{"formula": "Nb₅Al₂C₃", "sg": "R3̄m, rhombohedral", "xc": "isotropic Eliashberg theory in r2SCAN", "r2SCAN-based isotropic Migdal–Eliashberg critical temperature corrected for spin-orbit interaction where applicable [K]": 0.2}
{"formula": "delafossite CuGaO₂", "xc": "r2SCAN+U", "highest Γ-point phonon frequency without LO–TO splitting [cm⁻¹]": 722, "IR intensity ratio I_max/ΣI [%]": 65, "IIR of the most intense line [km/mol per formula unit]": 1365, "summed intensity of all IR-active modes per unit volume [km/mol per Å³]": 47.78, "strongest IR peak wavenumber [cm⁻¹]": 385, "expt.": "highest zone-centre phonon = 729 cm⁻¹ (rhombohedral delafossite, Raman spectroscopy)"}
{"formula": "Ho2ZnSb4", "sg": "P-4m2", "xc": "r2SCAN", "ΔHf [eV/atom]": -0.76}
{"formula": "Ho₆Mn₂₃", "sg": "Fm3̄m, cubic", "xc": "r2SCAN+DMFT at 600 K with a fixed double counting, paramagnetic, with an assumed rate for phonons", "DMFT resistivity at 600 K [μΩ-cm]": 163, "Seebeck coefficient S at T = 600 K from dynamical mean-field theory [μV K⁻¹]": 4.9}
{"formula": "Zn₄V₂O₉", "sg": "P2₁, monoclinic", "xc": "r2SCAN+U", "low-frequency dielectric constant": 12.8}
{"formula": "ordered Hg₀.₂Cd₀.₈Te", "sg": "I4̄, tetragonal", "xc": "r2SCAN", "ΔHf [eV/atom]": -0.50}
{"formula": "MnAs2S4", "sg": "C2/m", "xc": "r2SCAN+rVV10", "largest atom-resolved magnetic moment [μB]": 4.28, "magnetization [T]": 0.00, "ferromagnetic stabilization energy relative to the lowest competing magnetic order [meV per magnetic atom]": -16}
{"formula": "Mn₃Fe₄V₆O₂₄", "sg": "P1̄, triclinic", "xc": "r2SCAN+U", "net magnetization [μB per atom]": 0.00}
{"formula": "Li₆NBr₃", "sg": "P2₁/c, monoclinic", "xc": "r2SCAN", "theoretical energy band gap [eV]": 2.89}
{"formula": "ordered Cd₀.₈Zn₀.₂Se", "sg": "R3m, rhombohedral", "xc": "G0W0 from r2SCAN", "G0W0 Fermi surface complexity factor for holes": 0.9, "hole mass mh at the G_0W_0 level (min. over directions) [mₑ]": 0.57, "maximum directional hole effective mass (G₀W₀) [mₑ]": 2.97, "assured Fermi surface complexity factor for holes from G0W0": 0.9, "assured hole density-of-states effective mass (G0W0) [mₑ]": 0.75}
{"formula": "(012) GaPSe₂S₂ surface", "sg": "P222, orthorhombic", "xc": "r2SCAN+rVV10", "surface energy per unit area [J/m2]": 0.30}
{"formula": "Zr4GeSb7", "sg": "Pm", "xc": "r2SCAN", "G-modulus [GPa]": 61, "Young's modulus E [GPa]": 149}
{"formula": "CeBi₂O₄Se", "sg": "P4/mmm, tetragonal", "xc": "r2SCAN+rVV10", "G-modulus [GPa]": 34, "Young's modulus E [GPa]": 92}
{"formula": "(111) B20 FeGe surface", "xc": "r2SCAN", "surface energy per unit area [J/m2]": 1.27}
{"formula": "SmNi₂Ge₂", "sg": "I4/mmm, tetragonal", "xc": "r2SCAN", "atomic volume [Å³ per atom]": 16.3}
{"formula": "CsNb(PO₄)₂", "sg": "C2/m, monoclinic", "xc": "r2SCAN", "crystallographic density Dx [g/cm³]": 3.40, "energy relative to competing phases [meV per atom]": -23, "cohesive energy Ec [eV/atom]": 5.67}
{"formula": "CaAgSn", "sg": "P-6m2", "xc": "G0W0 from r2SCAN", "τe at 2 eV (G₀W₀) [fs]": 12.2, "λ_IMFP of electrons at an energy of 2 eV (G0W0) [nm]": 5.3, "λ_IMFP of electrons at an energy of 5 eV (G0W0) [nm]": 0.75, "quasihole lifetime at 2 eV from one-shot GW [fs]": 4.1, "inelastic scattering length of holes at 2 eV in the G0W0 approximation [nm]": 2.6}
{"formula": "Sr₂CuGa", "sg": "R3m, rhombohedral", "xc": "r2SCAN", "current spin polarization (I_maj − I_min)/(I_maj + I_min) [%]": 18, "minimum plasma frequency over all directions [eV]": 2.87, "largest principal value of the plasma frequency tensor [eV]": 3.34, "electron mean free path–resistivity product λρ_0 [10⁻¹⁶ Ω m²]": 26.2, "resistivity times electron mean free path along the axis where the product is smallest [10⁻¹⁶ Ω m²]": 25.4, "ρ × λ (worst-case axis) [10⁻¹⁶ Ω m²]": 27.9}
{"formula": "Lu₂ZrO₅", "sg": "C2/m, monoclinic", "xc": "DD-r2SCANH with spin-orbit coupling", "energy by which the lowest direct gap exceeds the band gap with the DD-r2SCANH functional [eV]": 0.00}
{"formula": "Ta4N5", "sg": "I4/m", "xc": "PBEsol, harmonic", "lowest Γ-point optical phonon frequency (PBEsol, negative if imaginary) [cm⁻¹]": 113, "ω_max(Γ) (PBEsol, no NAC) [cm⁻¹]": 704, "minimum phonon wavenumber over wave vectors that double the unit cell (DFT-PBEsol, negative when imaginary) [cm⁻¹]": 89, "largest imaginary phonon frequency from PBEsol (shown as negative, 0 if none) [cm⁻¹]": 0, "upper edge of the PBEsol phonon spectrum [cm⁻¹]": 728, "PBEsol mean phonon frequency ⟨ω⟩ [cm⁻¹]": 375}
{"formula": "ottemannite Sn₂S₃", "case": "temperature: 600, carriers: electrons, doping: 19", "xc": "r2SCAN", "AMSET-calculated n-type mobility at 600 K along the axis with the second-highest mobility [cm2/V·s]": 13, "relative contribution of polar optical phonons to electron scattering in the pure crystal at 600 K [%]": 92, "Fröhlich scattering rate for electrons in the pristine material at 600 K [per ps]": 222.5, "AMSET-calculated mobility at 600 K for an electron concentration of 10¹⁹ cm⁻³ [cm2/V·s]": 11, "n-type electrical conductivity from AMSET at a carrier density of 10¹⁹ cm⁻³ and T = 600 K [S/cm]": 18, "maximum n-type power factor along the best axis at 600 K (AMSET) [μW/(cm K²)]": 20.6}
{"formula": "VW₂MnB₄", "sg": "Pmm2, orthorhombic", "xc": "r2SCAN", "crystallographic density Dx [g/cm³]": 11.15, "energy relative to competing phases [meV per atom]": 18, "cohesive energy Ec [eV/atom]": 6.63, "total DOS at the Fermi energy [per eV per atom]": 0.33}
{"formula": "AgMgInSe₃", "sg": "C222₁, orthorhombic", "case": "temperature: 300", "xc": "Boltzmann equation in r2SCAN", "directionally averaged lattice contribution to the thermal conductivity at room temperature (DFT, r2SCAN) [W m-1 K-1]": 1.1, "minimum over directions of the lattice thermal conductivity κl at room temperature from r2SCAN Boltzmann transport [W m-1 K-1]": 0.89, "ratio of maximum to minimum directional lattice thermal conductivity at room temperature from the Boltzmann transport equation with the r2SCAN functional": 1.59, "average frequency-normalised phonon linewidth at room temperature (Boltzmann transport, r2SCAN) [%]": 3.31, "relative coherence contribution to the lattice thermal conductivity at room temperature (BTE, r2SCAN) [%]": 9.60}
{"formula": "Sr₃Nb₅O₁₅", "sg": "P4/mbm, tetragonal", "xc": "r2SCAN", "net magnetization [μB per atom]": 0.00}
{"formula": "(001) SmNiSb₂ surface", "sg": "P4/nmm, tetragonal", "case": "no spin", "xc": "r2SCAN", "electron work function [eV]": 4.71}
{"formula": "NaDyCu₆O₈", "sg": "Pm3̄, cubic", "xc": "r2SCAN+U", "IIR of the most intense line [km/mol per formula unit]": 3708, "summed intensity of all IR-active modes per unit volume [km/mol per Å³]": 42.54, "IR intensity ratio I_max/ΣI [%]": 51, "highest Γ-point phonon frequency without LO–TO splitting [cm⁻¹]": 577}
{"formula": "(101) Sc₅SbSe₅ surface", "sg": "C2/m, monoclinic", "xc": "r2SCAN", "electron work function [eV]": 3.66}
{"formula": "pyrite-type SiP₂", "sg": "Pa3̄, cubic", "xc": "Meep, on r2SCAN", "wire-grid polarisation extinction ratio for 193 nm light [dB]": 21.4, "wire-grid transmittance T at λ = 193 nm [%]": 46}
{"formula": "(100) H₃O₂ surface", "sg": "C2/c, monoclinic", "xc": "r2SCAN+rVV10", "surface energy per unit area [J/m2]": 0.30}
{"formula": "Ni₃InGe₂", "sg": "P6/mmm, hexagonal", "xc": "r2SCAN, from the optical spectrum", "Drude plasma frequency [eV]": 4.76}
{"formula": "AgRhS2", "sg": "R-3m", "case": "(01-15) surface", "xc": "r2SCAN+rVV10", "surface energy per unit area [J/m2]": 0.92}
{"formula": "LiGaSe₂", "sg": "Pna2₁, orthorhombic", "xc": "r2SCAN+rVV10", "phononic thermal conductivity κph parallel to the crystallographic a axis at room temperature from the BTE at the r2SCAN level [W m-1 K-1]": 7.25, "lattice thermal conductivity along the b axis at room temperature (BTE, r2SCAN) [W m-1 K-1]": 6.88, "c-axis κ_lat at room temperature from first-principles Boltzmann transport (r²SCAN) [W m-1 K-1]": 8.22, "cutoff MFP giving half of the total lattice thermal conductivity at room temperature by the BTE with the r2SCAN meta-GGA [nm]": 123.2, "average LTC at room temperature excluding isotope scattering, from r2SCAN Boltzmann transport calculations [W m-1 K-1]": 7.70, "Γ_4ph/Γ_total of heat-carrying phonons at room temperature (r2SCAN, BTE) [%]": 13.8}